Simulation summary

GGA-PBE predicts that cubic FeCoNi2 in F-43m (under 9 GPa pressure) has a lattice constant a of 5.557 Å, a density ρ of 8.986 g/cc, an average distance from each atom to its closest neighbor of 2.406 Å, a distance from cobalt to the closest atom in its first coordination shell of 2.406 Å, a largest Co–ligand distance in the first coordination shell of 2.406 Å and a change in cell volume of -4.197 %.
GGA-PBEsol gives A15 V3Ge in Pm-3n (ε_biax = -4.5% in the (001) plane, all other strains zero) a theoretical Eg of 0.00 eV. In the lab, unstrained V3Ge (Pm-3n) shows a band gap of 0 eV (a metal, no gap).
HSE gives a sheet of BiSb3S6 a theoretical Eg of 1.25 eV.
PET-OMAD-S (machine-learned potential) predicts that NaLaSn2O6 in P4/mmm (at 12 GPa) has a volume of 12.4 Å3/atom.